{"compound": "TiMg", "space_group": "Pm-3m", "method": "GGA-PBEsol", "remark": "without LO-TO splitting", "top optical phonon [cm-1]": 299}
{"compound": "AlBiSc2O6", "space_group": "R32", "method": "MACE-MPA-0 (machine-learned potential)", "remark": "without LO-TO splitting", "top optical phonon [cm-1]": 690}
{"compound": "ordered Si0.5Ge0.5", "space_group": "Pmm2", "system": "biaxially strained by +2.4% in the (001) plane", "observed": "Si0.5Ge0.5 (diamond-type random alloy, Fd-3m): highest zone-centre phonon 490 cm⁻¹ (film, 300 K, Raman scattering)", "method": "Tersoff (force field)", "remark": "without LO-TO splitting", "top optical phonon [cm-1]": 483}
{"compound": "β-lutetium orthoborate", "method": "GGA-PBE", "remark": "without LO-TO splitting", "top optical phonon [cm-1]": 1205}
{"compound": "B2 MgAg", "system": "under uniaxial strain of +1.5% in the [110] direction", "method": "EAM (force field)", "remark": "without LO-TO splitting", "top optical phonon [cm-1]": 241}
{"compound": "PtNi3GeSi3", "space_group": "Pm", "method": "MACE-MPA-0 (machine-learned potential)", "remark": "without LO-TO splitting", "top optical phonon [cm-1]": 375}
{"compound": "wurtzite AlN", "space_group": "P63mc", "system": "+0.8% biaxial strain in the (10-10) plane", "observed": "AlN (F-43m): highest zone-centre phonon 646 cm⁻¹ (film, infrared spectroscopic ellipsometry)", "method": "GGA-PBEsol", "remark": "without LO-TO splitting", "top optical phonon [cm-1]": 706}
{"compound": "PbCdSeTe", "space_group": "R3m", "system": "-1.6% uniaxial strain along [0001]", "method": "PET-OMat-S (machine-learned potential)", "remark": "without LO-TO splitting", "top optical phonon [cm-1]": 125}